First-principles data

stibnite Sb<sub>2</sub>S<sub>3</sub> (space group Pnma, no. 62) by DFT-PBE -> a-axis lattice constant 12.226 Å, b-axis lattice constant 3.873 Å, length of lattice vector c 11.242 Å [experimental value: a = 11.282, b = 3.83, c = 11.225 Å (diffraction, on the paper's own axes)]
diamond (C) by B3LYP (remark: of the electrons alone, at long wavelengths) -> RI 2.35, double refraction 0.000 [experimental value: refractive index = 2.42 (diamond, visible light); C (graphite, P63/mmc): size of the birefringence = 0.5 (single crystal)]
beta-UO<sub>3</sub> by hybrid DFT (HSE06) -> calculated bandgap energy 3.36 eV [experimental value: band gap = 2.17 eV (experimental value quoted from Idriss)]
tetragonal CsAuBr₃ perovskite (space group I4/mmm) by rev-vdW-DF2 -> formation energy per atom -0.92 eV atom⁻¹